Calculated properties

Calculations on the (101) surface of Sc6C2Bi3 in I4/mmm, #139 (8.7-Å-thick slab) with LDA yield a work function of 3.59 eV.

With PBEsol, we obtain for the (010) surface of WTaSi in Ima2, #46 (6.0-Å-thick slab) a work function of 4.19 eV.

With r²SCAN, we obtain for Cu2GeS3 in Fdd2, #43 a computed smallest direct gap of 0.275 eV. In the lab, Cu2GeS3 (Cc) shows a band gap of 1.59 eV (exciton photoluminescence).

With PBEsol, we obtain for BiInSe2 in R3m, #160 a volume of 28.1 Å³/atom.

Calculations on the (110) surface of Ir8BaP4 in I4/m, #87 (7.3-Å-thick slab) with PBEsol yield a work function of 5.32 eV.

With TASK, we obtain for Nb incorporated on the Y sublattice in perovskite ScYO3 (25% Nb-doped) a net spin moment of the cell of 2 μB and a largest spin moment on one atom of 1.531 μB.

Calculations on NbCo2Ni in R-3m with r²SCAN (remark: doubtful) yield a shear modulus (Hill average) of 113.5 GPa, a Young's modulus (Hill average) of 291.9 GPa, an elastic constant C11 of 397.5 GPa, an elastic constant C12 of 169.3 GPa, an elastic constant C13 of 132.5 GPa and an elastic constant C33 of 383.6 GPa.

With PBEsol+DMFT, we obtain for AgPdRb2F6 in I4/mmm, #139 a largest lasting moment of a d shell in the paramagnet of 1.178 μB and a largest instantaneous moment of a d shell of 1.565 μB.

With HSE06, we obtain for the (001) surface of VNbO4 in P2/c (5.0 Å film) a largest spin moment on one atom of 1.590 μB.

Calculations on Li substituting for Si in SiO2 in I-42d (25% Li) with PBEsol yield a net spin moment of the cell of 3 μB and a largest spin moment on one atom of 0.581 μB.

Calculations on ordered HfTe0.5S1.5 in P-3m1, #164 with TM (remark: doubtful: it includes the strain energy of another functional's geometry) yield an energy of formation of -1.45 eV/atom.

Calculations on Lu substituting for Ca in CaWO4 in C2/c (1 in 4) with BEEF-vdW (remark: doubtful: differences from other cells or methods may come from unequal k-meshes, smearings or other settings) yield a largest spin moment on one atom of 0.329 μB.